Computed values

compound; space group; system; experiment; functional; result
tetragonal HfZr4O10; #87; -; -; DFT (PBEsol); "unit-cell edge length a 7.997 Å; unit-cell edge length c 5.058 Å; ρ_calc 7.222 g/cm3; avg. NN distance rNN 2.183 Å"
orthorhombic Nd3NiGa10; #47; -; -; DFT (PBE); "unit-cell edge length a 4.259 Å; b 4.288 Å; unit-cell edge length c 15.37 Å"
orthorhombic Ge3C2; #44; pressure: 4 GPa; -; rev-vdW-DF2; "unit-cell edge length a 2.950 Å; b 2.963 Å; unit-cell edge length c 31.13 Å; ρ_calc 5.903 g/cm3; avg. NN distance rNN 2.064 Å; shortest C–neighbor distance in the first coordination shell 1.701 Å"
PbSeO3; P21/m; +1% uniaxial strain along [100]; "PbSeO3 (P21/m): a = 4.544, b = 5.514, c = 6.634 Å (single crystal, single-crystal X-ray diffraction, on the paper's own axes); unstrained PbSeO3 (molybdomenite, P21/m): density = 7.07 g/cm³ (synthetic)"; rev-vdW-DF2; "unit-cell edge length a 4.568 Å; b 5.543 Å; unit-cell edge length c 6.599 Å; ρ_calc 6.938 g/cm3; avg. NN distance rNN 1.892 Å; shortest Se–neighbor distance in the first coordination shell 1.721 Å"
orthorhombic MnNi3Ge2O8; #26; -; -; PBE+U; "unit-cell edge length a 6.115 Å; b 4.969 Å; unit-cell edge length c 10.53 Å"
monoclinic LiNi3F7; #15; -; -; PBE+U; "unit-cell edge length a 12.06 Å; b 7.083 Å; unit-cell edge length c 7.155 Å; lattice parameter β (conventional cell) 123.6 degrees"
trigonal TaNbCN; #156; -; -; DFT (PBE); "unit-cell edge length a 3.004 Å; unit-cell edge length c 5.746 Å; ρ_calc 11.09 g/cm3; avg. NN distance rNN 2.245 Å"
B2 RhAl; Pm-3m; at 7.5 GPa; "RhAl (CsCl type, Pm-3m) at ambient pressure: a = 2.986 Å; RhAl (Pm-3m) at ambient pressure: density = 8.1 g/cm³ (X-ray)"; DFT (PBEsol); "unit-cell edge length a 2.940 Å; ρ_calc 8.486 g/cm3; avg. NN distance rNN 2.546 Å; shortest Rh–neighbor distance in the first coordination shell 2.546 Å; first-shell Rh bond distance (max.) 2.546 Å; ΔV/V0 -3.219 %"
monoclinic Cd2Sc2InGaO8; #12; -2% (010) biaxial strain; -; DFT (PBE); "unit-cell edge length a 10.77 Å; b 6.540 Å; unit-cell edge length c 6.271 Å; ρ_calc 5.706 g/cm3; avg. NN distance rNN 2.093 Å; shortest O–neighbor distance in the first coordination shell 2.037 Å"
monoclinic ZrTiSe2Te2; #10; -2.4% (001) biaxial strain; -; PBE+D3(BJ); "unit-cell edge length a 6.115 Å; b 3.587 Å; unit-cell edge length c 6.487 Å; ρ_calc 6.446 g/cm3; avg. NN distance rNN 2.652 Å; shortest Se–neighbor distance in the first coordination shell 2.591 Å"
rhombohedral Sc2AlBiO6; #146; -2% (0001) biaxial strain; -; DFT (PBEsol); "unit-cell edge length a 5.277 Å; unit-cell edge length c 13.97 Å; ρ_calc 6.237 g/cm3; avg. NN distance rNN 1.990 Å; shortest Bi–neighbor distance in the first coordination shell 2.293 Å; first-shell Bi bond distance (max.) 2.438 Å"
triclinic Zr2N2O; #1; uniaxially strained by -1.5% along [001]; -; DFT (PBE); "unit-cell edge length a 5.502 Å; b 5.552 Å; unit-cell edge length c 10.11 Å; ρ_calc 5.828 g/cm3; avg. NN distance rNN 2.090 Å; shortest Zr–neighbor distance in the first coordination shell 2.047 Å"